Simulation summary

PBEsol gives tetragonal SrCaCu2O4 (I4/mmm, tetragonal) a cell volume per atom of 12 Å3/atom.
PET-OMAD-S+D3(BJ) (machine-learned potential) gives MgZn3Se3Te (P3m1) a cell volume per atom of 24 Å3/atom.
r2SCAN+rVV10 gives Ta5WFe4 (P4/mmm) (at 3 GPa) a cell volume per atom of 15 Å3/atom.
rVV10 predicts that monoclinic C6H8Cl2N2Pd (P2/c, monoclinic) has a cell volume per atom of 11 Å3/atom. Measurements on it find a volume of 11.60 Å³/atom (296 K, diffraction).
HSE06 gives tetragonal Ti4CoCu3 (I4mm, tetragonal) (-0.8% equibiaxial strain in (001)) a cell volume per atom of 14 Å3/atom.
SevenNet-0+D3(BJ) (machine-learned potential) predicts that trigonal TiP2O6F2 (P-3, trigonal) (under 1.5 GPa pressure) (remark: doubtful) has a cell volume per atom of 12 Å3/atom.
PBEsol predicts that TaV5Rh2 (P-4m2) (+1% biaxial strain in the (001) plane) has a cell volume per atom of 14 Å3/atom.
rev-vdW-DF2 gives trigonal Ta2Sn3S6Se4 (P3m1, trigonal) a cell volume per atom of 23 Å3/atom.
PBEsol predicts that Ni10Au2In3Bi (Pmmm) has a cell volume per atom of 14 Å3/atom.
PBEsol gives tetragonal Ru2Co11NiZn2 (I4/mmm, tetragonal) (-2% equibiaxial strain in (001)) a cell volume per atom of 11 Å3/atom.
r²SCAN predicts that tetragonal LaY3Ag2 (P4/mmm, tetragonal) (+1.2% [110] uniaxial strain) has a cell volume per atom of 28 Å3/atom.
HISS gives tetragonal PtMn (P4/mmm, tetragonal) (+2.25% [100] uniaxial strain) a cell volume per atom of 15 Å3/atom. Experiment gives unstrained PtMn (P4/mmm) a volume of 14.66 Å³/atom (diffraction).
WC predicts that monoclinic CsKMgPb (P2_1/m, monoclinic) has a cell volume per atom of 43 Å3/atom.
PBEsol predicts that hexagonal LaCmBr3Cl3 (P-6, hexagonal) has a cell volume per atom of 27 Å3/atom.
LDA gives tetragonal VCrFe (P4/nmm, tetragonal) a cell volume per atom of 11 Å3/atom.
HISS gives SrCa3Ni4 (P3m1) a cell volume per atom of 27 Å3/atom.